crystal  system  method  V/N [Å^3/atom]  experiment
rutile-type RuO2  uniaxially strained by +0.5% along [110]  DFT-r2SCAN  10.4  unstrained RuO2 (P42/mnm): volume 10.45 Å³/atom (diffraction)